Q: What does optB88-vdW give for WZrTe4 in P21/m?
A: The atomic volume is 29.8 Å³/atom.

Task: estimate the PBE+D3(BJ) result for AgO4I in I-42m (+2% biaxial strain in the (001) plane).
Answer: a-axis length 5.314 Å, crystallographic density Dx 5.061 g/cm^3 and out-of-plane strain normal to (001) -2.378 %
In the lab, unstrained AgO4I (tetragonal, I41/a) shows a density of 5.68 g/cm³.

Task: estimate the DFT (PBEsol) result for gallium phosphide (GaP).
Answer: ε∞ (isotropic average) 10.63, orientationally averaged refractive index in the long-wavelength limit 3.260 and birefringence (ne − no) 0.000
Experimentally, it has an electronic permittivity of 9.08 and a refractive index of 3.32 (zincblende, at 299792 nm, at 1 THz).

Task: estimate the SevenNet-0 (machine-learned potential) result for a two-dimensional crystal of cadmium chloride (CdCl2) (+0.8% biaxial strain in its plane) (remark: without LO-TO splitting).
Answer: maximum zone-center phonon frequency (no LO-TO splitting) 193 cm-1

Q: What does rev-vdW-DF2 give for silver arsenide (Ag3As) in #25 (-2% biaxial strain in the (001) plane)?
A: The atomic volume is 17.9 Å³/atom.

Task: estimate the r2SCAN meta-GGA result for ThNi2Ge2 in #139.
Answer: E_form -0.72 eV atom⁻¹

Q: What does PET-OMat-S (machine-learned potential) give for ZrTi3Si3Ge in Pm (+2.4% biaxial strain in the (001) plane)?
A: The energy difference ΔE with respect to the unstrained lattice is 13.88 meV/atom and the average in-plane stress (tensile positive) is 5.648 GPa.

Task: estimate the DFT (PBEsol) result for KSrCO3F in #187 (+1% biaxial strain in the (0001) plane).
Answer: atomic volume 16.1 Å³/atom
Measurements on unstrained KSrCO3F (P-6m2) find a volume of 16.07 Å³/atom (293 K, diffraction).